First-principles data

| Crystal | Space group | Case | Method | Remark | V/N [Å^3/atom] | observed |
|---|---|---|---|---|---|---|
| Pb₃S₂Se | Cmmm | - | PET-OMAD-S (machine-learned potential) | - | 26.6 | - |
| AlB2-type VB₂ | - | - | SCAN | - | 7.8 | volume 7.82 Å³/atom (diffraction) |
| Co3GeSnS2 | R-3m | -1.5% biaxial strain in the (0001) plane | PET-OMat-S (machine-learned potential) | - | 14.5 | - |
| Co₄C₂AsCl | P6̄m2 | external pressure of 4 GPa | r2SCAN meta-GGA | - | 10.6 | - |
| Bi2AlFeO6 | R3 | -3% uniaxial strain along [0001] | WC | not the ground state | 11.5 | - |
| CdSnO₂ | P4mm | - | DFT-LDA | - | 16.2 | - |
| SnGeSi₂O₈ | Imm2 | biaxially strained by -2% in the (010) plane | SevenNet-0 (machine-learned potential) | - | 9.2 | - |
| Bi2RuFeO6 | R3 | -3% biaxial strain in the (11-20) plane | SevenNet-0 (machine-learned potential) | - | 12.7 | - |
| HgMnSe2 | R3m | - | GGA-PBE | doubtful | 28.1 | - |
| Ba2FeI6 | Fm-3m | - | DFT-LDA | - | 32.4 | - |
| quartz (SiO₂) | P3₁21 | biaxially strained by +1.5% in the (0001) plane | GGA-PBE | - | 13.8 | unstrained SiO2 (P3121): volume 12.56 Å³/atom (diffraction) |
| ordered InAs₀.₅Sb₀.₅ | P3m1 | - | r²SCAN+D4 | - | 31.5 | - |
| YSc₂InAs₄ | I4/mmm | - | GGA-PBE | - | 22.9 | - |
| PbGeZrTiO₆ | Pmm2 | - | GGA-PBEsol | - | 13.4 | - |
| CuBiBr4 | R-3m | - | PET-MAD-S 1.6 (machine-learned potential) | - | 28.6 | - |
| La₂CrO₆ | I4̄2m | biaxially strained by -1.5% in the (001) plane | WC | - | 15.4 | unstrained La2CrO6 (C2/c): volume 14.26 Å³/atom (diffraction) |
| ordered PbS₀.₅Se₀.₅ | P4/mmm | [001] axis strained uniaxially by +2% | MACE-MPA-0 (machine-learned potential) | - | 29.2 | - |
| O3-NaCoO₂ | - | - | PET-MAD-S 1.6+D3(BJ) (machine-learned potential) | - | 9.2 | - |
| Ge₅Si | I4̄m2 | - | vdW-DF-cx | - | 23.2 | - |
| InTe | Fm-3m | - | GGA-PBEsol | - | 28.9 | volume 29.22 Å³/atom (diffraction) |
| ZrMoN2 | R-3m | -1.5% biaxial strain in the (10-10) plane | GGA-PBE | - | 11.0 | - |
| Th₂SbPTe₂ | P4̄m2 | - | GGA-PBEsol | - | 27.1 | - |
| TiWCN | R3m | - | r2SCAN meta-GGA | - | 10.0 | - |
| vacancy-ordered double perovskite Cs₂PdBr₆ | Fm3̄m | - | GGA-PBEsol | - | 32.8 | - |
| SrSnBi₂ | I4/mmm | - | GGA-PBE | - | 32.0 | - |
| MgTi₄O₈ | R3̄m | - | rSCAN | - | 11.2 | - |
| ordered Hf₀.₅Ti₀.₅N | C2/m | biaxially strained by +1.5% in the (100) plane | GGA-PBEsol | - | 10.6 | - |
| Cu₃BrI₂ | Cm | Cm-ordered | GFN1-xTB (tight binding) | - | 28.0 | - |
| W₃Mo₄ | Fmmm | biaxially strained by +1.6% in the (001) plane | EAM (force field) | - | 16.0 | - |
| Nb2Mo3 | I4/mmm | - | optB88-vdW | - | 16.8 | - |
| SnSi₄CGe₄ | R3m | external pressure of 2 GPa | GGA-PBEsol | - | 19.8 | - |
| W₆ZnSiSe₆ | P6̄ | [0001] axis strained uniaxially by +2.25% | GFN1-xTB (tight binding) | - | 20.0 | - |